DFT results

With PBE, we obtain for iron germanium sulfide [Fd-3m, cubic] a near-Fermi-level density of states (DOS, window half-width ≈ 0.4 eV) of 0.506 states/eV per atom.

Calculations on zirconium nitride [P63/mmc, hexagonal] (+2.25% biaxial strain in the (10-10) plane) with PET-OMat-S (machine-learned potential) yield an E_strained − E_unstrained of 17.49 meV per atom and an average in-plane stress (tensile positive) of 9.909 GPa.

With WC, we obtain for Al [Fm-3m] a density of states at the Fermi energy of 0.416 states/eV per atom, a ⟨vF⟩ of 14.38 10⁵ m/s, an isotropic shear modulus μ (Hill approximation) of 31.02 GPa, an E_VRH of 82.66 GPa, a single-crystal elastic constant C11 of 116.9 GPa and a single-crystal elastic constant C12 of 64.96 GPa. In experiments on it, the shear modulus is 26 GPa (typical value), the Young's modulus is 70 GPa (thin rod), the C11 is 107.3 GPa (fcc, single crystal, 298 K) and the C12 is 61 GPa (face-centred cubic, literature experiment).

With PBE, we obtain for orthorhombic nickel germanide a volume per atom of 14 Å³/atom. In experiments on it, the volume is 13.40 Å³/atom (diffraction).

With PBEsol, we obtain for Fe1 Ni6 Pt1 [Cmcm, orthorhombic] (+1.5% biaxial strain in the (010) plane) a volume per atom of 11 Å³/atom.

With PBE, we obtain for ordered W0.8Mo0.2N [Amm2, orthorhombic] (+2% uniaxial strain along [010], other dimensions held) (remark: doubtful) an E_strained − E_unstrained of 7.668 meV per atom.

With r²SCAN, we obtain for Ge1 Si1 W1 [C2/m, monoclinic] an a-axis lattice constant of 8.625 Å, a lattice parameter b of 3.266 Å, a cell length c of 6.551 Å, a theoretical density of 11.07 g cm⁻³, an average nearest-neighbor distance of 2.607 Å and an angle between the a and c axes of the conventional cell of 112.3 degrees.

Calculations on O4 Sn1 Ti1 [Pnc2, orthorhombic] (-1.6% uniaxial strain along [010]) with PBE yield a volume per atom of 11 Å³/atom.

Calculations on cubic perovskite strontium titanate with RPBE (remark: doubtful: it includes the strain energy of another functional's geometry) yield a formation energy from the elements of -2.9 eV/atom. In experiments on SrTiO3 (Pm-3m), the formation enthalpy is -1672.4 kJ/mol (298 K).

Calculations on CsKBr2 [P-3m1] with GW (G0W0@PBE) yield a calculated minimum direct band gap of 6.651 eV.

With r²SCAN, we obtain for Ag3In3Sn2 [Pmm2] (at 1 GPa) a maximum distance from Ag to its first-shell neighbors of 3.291 Å and a volume strain εV of -1.843 %.

With PBE+D3(BJ), we obtain for S5 Se3 Sn1 Ta1 W2 [P3m1, trigonal] (+2.4% biaxial strain in the (0001) plane) (remark: doubtful: the result may owe much to the strain of another method's geometry) a near-Fermi-level density of states (DOS, window half-width ≈ 0.4 eV) of 0.309 states/eV per atom.